Within r²SCAN, aluminum-doped 4H-SiC with a doping concentration of 10^17.9 cm⁻³, annealed at 1250 °C after growth at 1400 °C, an anion share of 1 and a hydrogen pressure of 10^−3 bar (remark: hydrogen from H2 or its compound with the anion, whichever gives it the lower chemical potential; an upper limit) is found to have a log10 of the number of compensating elementary charges per cm³ of 12.
Within r²SCAN+rVV10, Ba2CuO2I (R-3m) is found to have a net magnetization of 0.00 μB/atom.
Within HSE, TlSn2F5 (P21/m) is found to have a calculated min. direct gap of 4.20 eV.
Mg2RuH6 (Fm-3m) (start: r²SCAN) was studied in G0W0 from r²SCAN, where its lowest direct r2SCAN+G0W0 bandgap equals 4.74 eV and its energy of the minimum direct gap above Eg in r²SCAN-based G₀W₀ equals 0.00 eV.
TlBiF6 (R-3) was studied in r²SCAN+rVV10, where its net magnetization equals 0.00 μB/atom.
Within r²SCAN+rVV10, CrTiO5 (Cc) is found to have a calculated min. direct gap of 2.08 eV.
Within r²SCAN, Bi in the Si(001) surface at a strain of +1.3% and Cl chemical potential Δμ = −0.23 eV is found to have a surface energy σ of 0.617 J/m2, a critical Δμ for surface clearing of -1.01 eV, a distance to the nearest phase transition of 0.78 eV and a ΔE_seg of -1.94 eV.
The (0001) surface plane of CsAu3Sn4 (P-3m1) was studied in r²SCAN, where its surface formation energy equals 0.33 J/m2.
Within GGA-PBE, KRu2P2 (I4/mmm) is found to have a net magnetization of 0.00 μB/atom.
BaLaRh2Si2 (P4mm) was studied in r²SCAN+rVV10, where its calculated electronic band gap equals 0.00 eV.
Within r²SCAN, Be71Al (P-62m) is found to have a mass density of 1.91 g/cc, an energy above the lowest-energy combination of other phases of 21 meV atom⁻¹, a cohesion energy of 3.78 eV/atom and a density of states at the Fermi level of 0.05 per eV per atom.
ThCr2Si2-type KNi2Se2 (I4/mmm) was studied in GGA-PBE, where its volume equals 20.5 Å^3/atom. Experiment gives KNi2Se2 (I4/mmm) a volume of 20.49 Å³/atom (300 K, diffraction).
Within r²SCAN, Nd3ScTi4O14 (R-3m) is found to have a ΔHf of -3.54 eV/atom.
Within vdW-DF3-opt2, CsAsO3 (R-3) is found to have a volume of 18.7 Å^3/atom.
Within r²SCAN, NaLaBe4N4 (P4/mcc) is found to have a net magnetization of 0.00 μB/atom.
3R-tungsten disulphide was studied in r²SCAN+D4, where its net magnetization equals 0.00 μB/atom.